Ta2AlC MAX phase: theory against experiment

Longitudinal speed of sound
- calculated, DFT (r2SCAN): 5.71 km/s
- calculated, hybrid DFT (HSE06): 5.691 km/s
- calculated, PET-MAD-S 1.6 (machine-learned potential): 5.011 km/s
- calculated, DFT-PBEsol: 5.693 km/s
- lab: 5350 m/s, or 5.35 km/s (211 MAX phase)

Lattice constant a
- calculated, hybrid DFT (HSE06): 3.081 Å
- calculated, DFT-PBEsol: 3.067 Å
- calculated, HSEsol: 3.064 Å
- calculated, r²SCAN+D3: 3.063 Å
- calculated, rev-vdW-DF2: 3.084 Å
- calculated, HSE06+D3: 3.045 Å
- calculated, vdW-DF2: 3.147 Å
- calculated, DFT-PBE: 3.093 Å
- calculated, vdW-DF3-opt2: 3.081 Å
- calculated, PBE0: 3.079 Å
- calculated, r²SCAN+rVV10: 3.068 Å
- calculated, MS2: 3.067 Å
- calculated, DFT (LDA): 3.049 Å
- calculated, DFT (r2SCAN): 3.075 Å
- lab: 3.08 Å (powder, X-ray diffraction)
- lab: 3.07 Å (MAX phase)

Lattice constant c
- calculated, B3LYP: 13.85 Å
- calculated, SCAN: 13.86 Å
- calculated, DFT-PBE: 13.96 Å
- calculated, revPBE+D3: 13.79 Å
- calculated, BLYP: 13.99 Å
- calculated, revTPSS: 13.88 Å
- calculated, rev-vdW-DF2: 13.89 Å
- calculated, optB88-vdW: 13.91 Å
- calculated, DFT-PBEsol: 13.86 Å
- calculated, PBE+D3: 13.83 Å
- calculated, PBE0: 13.86 Å
- calculated, DFT (r2SCAN): 13.93 Å
- calculated, hybrid DFT (HSE06): 13.86 Å
- calculated, DFT (LDA): 13.75 Å
- lab: 13.863 Å (powder, X-ray diffraction)
- lab: 13.8 Å (MAX phase)
- lab: 13.83 Å